First-principles data

r2SCAN run on N2ScZr [I41/amd] finished: bulk modulus = 241 GPa
r2SCAN run on MgZn4O5 [I-4] finished: shear modulus = 43 GPa, Young's modulus = 117 GPa
a learned potential, on a structure that the potential relaxed and DFT didn't run on La4O12Ti3 [P21/c] finished: volume by a learned potential, on a structure that it relaxed and DFT didn't = 12.95 Å³ per atom, formation energy by a learned potential, on a structure that it relaxed and DFT didn't = -3.623 eV per atom, energy above rivals by a learned potential, on a structure that it relaxed and DFT didn't = 52 meV per atom; vs observed: La4O12Ti3 (R-3): volume = 12.33 Å³/atom (diffraction)
HSE06 run on Ge3Na3O14Si2Ta [P1] finished: calculated band gap = 5.63 eV